## MoAlSb [I4mm]
SevenNet-0 (machine-learned potential) results
shear modulus (Hill average): 18.32 GPa
Young's modulus (Hill average): 52.32 GPa
elastic constant C11: 162.9 GPa
elastic constant C12: 118.8 GPa
elastic constant C13: 90.99 GPa
elastic constant C33: 162.4 GPa

## Mo1 Se2 Te2 W1 [Cm], ultrathin sheet, 3-layer-thick film
MACE-MPA-0+D3(BJ) (machine-learned potential) results
cleavage energy: 0.5 J/m²

## Mo6 Nb2 W1 [C2/m]
PBEsol+DMFT results
largest lasting moment of a d shell in the paramagnet: 0.068 μB
largest instantaneous moment of a d shell: 1.754 μB
mass enhancement of the quasiparticles: 1.083

## As1 Ge1 La4 S2 [P2/m], neutral La-site vacancy (next to 1 As, 2 Ge and 3 S), 32-atom supercell, elemental reference states
hybrid DFT (HSE06) results
remark: doubtful: it includes the strain energy of another functional's geometry
formation energy: 4.8 eV

## Ba1 Br2 H1 [P2/m], neutral H-site vacancy, 32-atom simulation cell
hybrid DFT (HSE06) results
calculated widest gap near the Fermi level: 4.586 eV
calculated gap between filled and empty levels: 4.586 eV
net spin moment of the cell: 1 μB
largest spin moment on one atom: 0.900 μB

## Co1 Ge1 Mg1(100) surface [P4/nmm], film thickness 9.6 Å
r2SCAN+rVV10 results
work function: 4.4 eV

## In1 Zn15 [P-6m2], Au-for-Zn substitution (site 3 of 5), 1 in every 45 substituted
hybrid DFT (HSE06) results
substitution energy: -0.7 eV

## beta-ThSi<sub>2</sub>, neutral Si-site vacancy, 24-atom simulation cell
r2SCAN+SOC results
density of states within about 0.4 eV of the Fermi level: 0.530 states/eV per atom

## S1 Se1 W1 [Pmma], ultrathin sheet, 2-layer-thick film
TASK results
ionization energy: 5.2 eV

## Mg2 Pb5 S5 Se2 [Cm], neutral Se-on-Pb antisite defect (site 5 of 5), 42-atom supercell, elemental reference states
AM05 results
remark: doubtful: it includes the strain energy of another functional's geometry
formation energy: 2.5 eV

## Ge1 Ni1 Sc1(010) surface [Pnma], film thickness 4.0 Å
DFT (PBEsol) results
density of states within about 0.2 eV of the Fermi level: 0.431 states/eV per atom

## W3Mo3Cr2N8 [P3m1], C substituting for N (site 8 of 8), 4.17% C
r2SCAN+rVV10 results
density of states within about 0.4 eV of the Fermi level: 0.451 states/eV per atom

## chalcopyrite ZnSnAs<sub>2</sub>, Ta-for-Zn substitution, x_Ta = 25%
hybrid DFT (HSE06) results
calculated widest gap near the Fermi level: 0.280 eV
calculated gap between filled and empty levels: 0.000 eV
experimental value: undoped ZnSnAs2 (I-42d): band gap = 0.59 eV (single crystal)

## Cu3 Mo2 O12 W2 Y1 [C2/m]
DFT (r2SCAN) results
magnetic moment: 0.2 μB per atom

## Ge1 O4 Si1 [Cmmm], vanadium-for-Si substitution, 1 in every 4 substituted
hybrid DFT (HSE06) results
calculated gap between filled and empty levels: 3.075 eV
net spin moment of the cell: 1 μB
largest spin moment on one atom: 0.999 μB

## Y4CuSn8 [Pmm2]
rev-vdW-DF2 results
remark: doubtful
density of states within about 0.4 eV of the Fermi level: 0.375 states/eV per atom

## In1 La1 Zn1 [P31m], Ga-for-Zn substitution (next to 3 In and 6 La), 1 in every 9 substituted
PET-OMAD-S (machine-learned potential) results
substitution energy: -0.5 eV

## Mo1 Sn1 W1 [I4/mmm], neutral W-site vacancy, 30-atom supercell, elemental reference states
DFT (r2SCAN) results
formation energy: 3.8 eV

## In1 La1 Zn2(001) surface [Pmma], film thickness 7.7 Å
r2SCAN+SOC results
work function: 3.5 eV

## Ga3PAs2 [P3m1], neutral As vacancy (site 1 of 4), 36-atom cell
hybrid DFT (HSE06) results
calculated widest gap near the Fermi level: 0.312 eV
calculated gap between filled and empty levels: 0.000 eV

## Ag2 Si1 Te4 Zn1 [I-4]
DFT (r2SCAN) results
lattice constant a: 6.334 Å
lattice constant c: 11.92 Å

## BaPt4In6 [P-6m2], Pb substituting for In (12-fold site), 1 in 18
r2SCAN+SOC results
density of states within about 0.4 eV of the Fermi level: 0.353 states/eV per atom

## Hg1 S2 Se1 Zn2 [P3m1]
DFT (PBEsol) results
remark: without LO-TO splitting
highest zone-center phonon: 323 cm⁻¹

## Ag3 Al4 Co1 [C222]
PBEsol+DMFT results
largest lasting moment of a d shell in the paramagnet: 0.260 μB
largest instantaneous moment of a d shell: 1.405 μB
mass enhancement of the quasiparticles: 1.329

## Cs4 H5 K1 [R-3m]
DFT (r2SCAN) results
calculated smallest direct gap: 2.747 eV

## Co2 Ge1 Ni2 Si3(110) surface [Fmm2], film thickness 8.8 Å
DFT-LDA results
work function: 5.0 eV

## Cd5 Se1 Te4 [I-4m2], neutral interstitial Cd, 30-atom simulation cell
DFT (r2SCAN) results
largest shift of a host atom: 0.128 Å

## Fe1 Ni1 Pt2 [I-4m2]
DFT (PBEsol) results
magnetic moment: 1.1 μB per atom

## Ba6 Pt1 S5(010) surface [C2/m], film thickness 13.4 Å
rev-vdW-DF2 results
remark: doubtful: it includes the strain energy of another functional's geometry
surface energy: 0.8 J/m²

## Hf5 N7 V1 Zr1 [R3m], C-for-N substitution (site 5 of 7), x_C = 4.76%
DFT-LDA results
remark: doubtful
net spin moment of the cell: 0.003 μB

## Na2BeGeSe4 [I-4]
PBEsol+SOC results
calculated widest gap near the Fermi level: 1.925 eV
calculated gap between filled and empty levels: 1.925 eV

## La4 N2 Se3 [C2/c], Cl-for-Se substitution (14-fold site), 1 in every 12 substituted
r2SCAN+D4 results
remark: doubtful: it includes the strain energy of another functional's geometry
substitution energy: -0.1 eV